Computed values

Formula, Space group, Theory, Remark, Result, experiment
SrPdPt2, "R-3m, No. 166", r2SCAN, "metallic, and in good metals electrons carry most of the heat", bulk/shear modulus ratio 2.42; speed of longitudinal sound waves 4.10 km s⁻¹; shear-wave speed c_s 2.11 km s⁻¹; average sound velocity 2.37 km s⁻¹; Θ_D 263 K; κ_min 0.65 W/m-K, -
Ba2FeScO6, "Fm-3m, No. 225", HSE06, -, max abs(m) in Fe atomic spheres 2.74 Bohr magnetons, -
LaMg2Sb2, "I4/mmm, No. 139", r²SCAN+rVV10, -, plasma frequency ω_p 2.70 eV; rms electron group velocity at E_F 4.85 ×10⁵ m/s; λ × ρ_0 33.8 ×10⁻¹⁶ Ω m²; smallest principal plasma frequency 2.15 eV; Drude plasma energy (maximum over directions) 3.56 eV; resistivity–mean free path product along the best axis 20.9 ×10⁻¹⁶ Ω m², -
TiNb4Mo5, "P4/mmm, No. 123", r2SCAN, -, cell volume per atom 16 Å³/atom, -
K2TlPuO6, "Fm-3m, No. 225", r²SCAN shifted to the HSE06 gap, -, "optical absorption coefficient for vertical transitions at a wavelength of 589 nm 0.00 per μm; ideal solar cell efficiency η (thickness L = 0.5 μm, direct absorption) 12.7 %", -
CdP15, "P-1, No. 2", r²SCAN+rVV10, -, 4d-projected local density of states at the Fermi level per eV per cadmium atom 0.006; 3p-projected local density of states at the Fermi level per eV per phosphorus atom 0.22, -
Ag7Zn2Ga3, "P2/m, No. 10", r2SCAN, -, 4d-projected local density of states at the Fermi level per eV per silver atom 0.049; 3d-projected local density of states at the Fermi level per eV per zinc atom 0.007; 4s-projected local density of states at the Fermi level per eV per gallium atom 0.097; 4p-projected local density of states at the Fermi level per eV per gallium atom 0.43, -
iridarsenite (IrAs2), -, r²SCAN shifted to the HSE06 gap, -, refractive index in the long-wavelength limit 4.07; high-frequency dielectric constant 16.5; real part of the complex refractive index at 589 nm 5.01; long-wavelength birefringence 0.184; birefringence value (Δn) at λ = 589 nm 0.462; direct-transition absorption onset at α = 1 × 10⁴ cm⁻¹ 1.66 eV, -
YRuF6, "R-3, No. 148", r²SCAN shifted to the HSE06 gap, -, refractive index in the long-wavelength limit 1.54; high-frequency dielectric constant 2.37; real part of the complex refractive index at 589 nm 1.56; long-wavelength birefringence 0.008; birefringence value (Δn) at λ = 589 nm 0.013; reciprocal dispersive power 25, -
TlIn4S5Br, "P21/m, No. 11", r2SCAN, -, average volume of thallium atoms by Bader partitioning 29.6 Å³; average volume of indium atoms by Bader partitioning 18.4 Å³; average volume of sulfur atoms by Bader partitioning 28.1 Å³; average volume of bromine atoms by Bader partitioning 31.1 Å³, -
CrMoSe4, P-6m2, r²SCAN+rVV10, -, bulk modulus B 44 GPa, -
NbN, "Fm-3m, No. 225", r2SCAN, -, "unscreened Drude plasma frequency ħω_p 10.01 eV; energy of the lowest-lying plasmon 16.24 eV; −ε_1/ε_2 at 633 nm 3.6; α_s (opaque sample) 10 %; daylight transmittance of a 10 nm film 33 %; mean ε2 over 800–2500 nm (interband only, no Drude term) 18", "NbN (Fm-3m): plasma energy 9.15 eV (film, Drude-Lorentz fit to a published dielectric function)"
Tl2VCl4, I4/mmm, r²SCAN+U+rVV10, -, cell volume per atom 27 Å³/atom, -
Y5RuAg2, "Pbam, No. 55", r2SCAN, -, plasma frequency ω_p 2.30 eV; rms electron group velocity at E_F 2.54 ×10⁵ m/s; λ × ρ_0 25.9 ×10⁻¹⁶ Ω m²; smallest principal plasma frequency 1.91 eV; Drude plasma energy (maximum over directions) 2.83 eV; resistivity–mean free path product along the best axis 18.7 ×10⁻¹⁶ Ω m², -
TiV3O8, "P1, No. 1", r²SCAN+U, -, elastic constant C11 250 GPa; elastic constant C12 109 GPa; elastic constant C13 121 GPa; elastic constant C22 249 GPa; elastic constant C23 154 GPa; elastic constant C33 269 GPa, -
C14H13Cl2NO3, "P-1, No. 2", r²SCAN+rVV10, -, cell volume per atom 10 Å³/atom, -
CeFeSi, "P4/nmm, No. 129", r2SCAN, -, average Ce Bader charge 1.18 e; average Fe Bader charge -0.35 e; average Si Bader charge -0.83 e, -
Sr2PdAl3, "P63/mmc, No. 194", r2SCAN, -, interband imaginary permittivity ε″ at 0.5 eV 64; interband imaginary permittivity ε″ at 0.75 eV 33; interband imaginary permittivity ε″ at 1 eV 23; interband imaginary permittivity ε″ at 1.25 eV 22; interband imaginary permittivity ε″ at 1.5 eV 22; interband imaginary permittivity ε″ at 2 eV 15, -
Rb2Ag2ThSe4, "C2/m, No. 12", r2SCAN, -, "bandgap (r2SCAN, SOC not included) 1.56 eV", -
CsK2Ag2Cl7, "I4/mmm, No. 139", r²SCAN+rVV10, -, chlorine 3p occupation number per atom 5.6; normalized first moment of the occupied Cl 3p projected density of states about E_F -2.27 eV, -
CrRhGa2, "Fm-3m, No. 225", r2SCAN, -, "unscreened Drude plasma frequency ħω_p 4.34 eV; energy of the lowest-lying plasmon 18.95 eV; α_s (opaque sample) 50 %; daylight transmittance of a 10 nm film 28 %; mean ε2 over 800–2500 nm (interband only, no Drude term) 20", -
VMnAl, "I4mm, No. 107", r2SCAN, -, total magnetic moment per atom 0.0 Bohr magnetons per atom, -
HgCd(SeCN)4, I-4, r2SCAN, -, cell volume per atom 23 Å³/atom, "volume 21.87 Å³/atom (291 K, diffraction)"
Ba2SrGa2Si2, "Immm, No. 71", r2SCAN, -, silicon 3p occupation number per atom 3.6; normalized first moment of the occupied Si 3p projected density of states about E_F -2.00 eV, -
La2Zn6Ga3, P-62m, r2SCAN, -, Re(ε) at 633 nm 0.72; imaginary part of the dielectric constant at a wavelength of 633 nm 26, -
FePd3Cu2, "P4/mmm, No. 123", r2SCAN, -, CIELAB lightness L* 84; color coordinate a* 0.00; b* (CIELAB color) 5; chroma in the CIE L*a*b* colour space 5, -
RbCe2Br7, "Cmmm, No. 65", r²SCAN+U, -, theoretical E_g^dir 2.05 eV, -
Sr2TbCu2GaO7, "Ima2, No. 46", r²SCAN+U, -, V_zz(Sr) -3.23 ×10²¹ V/m²; Sr quadrupolar asymmetry parameter η_Q 0.58; magnitude of the Sr quadrupole coupling constant 23.8 MHz; highest-frequency Sr NQR line 3.86 MHz; V_zz(Cu) -9.81 ×10²¹ V/m²; Cu quadrupolar asymmetry parameter η_Q 0.04, -
VMnCoRu, F-43m, r2SCAN, -, optical reflectivity R at 450 nm 68 %; optical reflectivity R at 550 nm 68 %; optical reflectivity R at 633 nm 61 %; optical reflectivity R at 650 nm 60 %, -
C19H14N2O3, "P-1, No. 2", r²SCAN+rVV10, -, average electron effective mass 12.00 m0, -
Sr5Ga6, Cmmm, r2SCAN, -, average volume of strontium atoms by Bader partitioning 23.1 Å³; average volume of gallium atoms by Bader partitioning 35.3 Å³, -
SrCuIn2, "Cmcm, No. 63", r2SCAN, -, average Sr Bader charge 1.35 e; average Cu Bader charge -0.60 e; average In Bader charge -0.37 e, -